With r2SCAN, we obtain for a (11-20)-oriented Al2InSb3 surface (space group #156) (8.9 Å film) an average nearest-neighbour interatomic distance of 2.689 Å, a z_max − z_min of the slab's atomic positions of 7.656 Å and a closest atom–atom distance of 2.651 Å.
With PBE, we obtain for a thin (110)-oriented layer of cobalt monosilicide (CoSi) (about 10 Å thick, with Pd for the outermost Co) an average nearest-neighbour interatomic distance of 2.410 Å, a separation of the outermost nuclei along the surface normal of 8.865 Å and a substituent–host nearest-neighbor distance in the film of 2.448 Å.
With PBEsol, we obtain for CoTiZrSi2 (space group #119) a magnetization M of 0.19 μ_B/atom.
With PBE, we obtain for a (001)-oriented cubic strontium disilicide surface (4.9 Å film) a computed band-gap energy of 0.00 eV. When bulk SrSi2 (P4332) is measured, the band gap is 0.04 eV (polycrystal, electrical transport).
With PBEsol, we obtain for a thin (100)-oriented layer of Ni2LaSi2 (about 8 Å thick (on the ordered crystal's own axes), with Ca for the outermost La) a vacuum work function of 4.12 eV.
With r2SCAN, we obtain for fluorite-type CuAl2 a computed band-gap energy of 0.00 eV. In experiments on CuAl2 (CuAl2 type, I4/mcm), the band gap is 0 eV (a metal, no gap).
Calculations on Cd incorporated on the Na sublattice (site 2 of 2) in ordered NaTa0.5Nb0.5O3 (space group #146) (1 in 6) with HSE06 yield a computed maximum gap around the Fermi energy of 3.689 eV and a computed electronic gap between occupied and empty levels of 0.000 eV.
With PBE+D3(BJ), we obtain for a 2D sheet of Bi3SbSe3Te3 (space group #6) (2 layers) a conduction band minimum below the vacuum level of 4.71 eV.
With PBEsol, we obtain for a neutral Pb-on-S antisite in SnPbSSe (space group R3m) (28-atom cell, from the pure elements) (remark: doubtful) a formation energy E_f of 2.50 eV.
Calculations on PtPd2Fe (space group #69) with PBE yield a cell volume per atom of 14.7 Å^3/atom.
Calculations on the (010) surface of WMo (space group Cmmm) (6.8 Å film) with PBE yield a density of states within about 0.2 eV of the Fermi energy of 0.908 states/eV per atom.
Calculations on a neutral F interstitial in half-Heusler TiCoSb (space group F-43m) (24-atom cell) with r2SCAN+rVV10 yield a cell spin magnetic moment of 1 μ_B and a maximum spin magnetic moment on a single atom of 0.847 μ_B.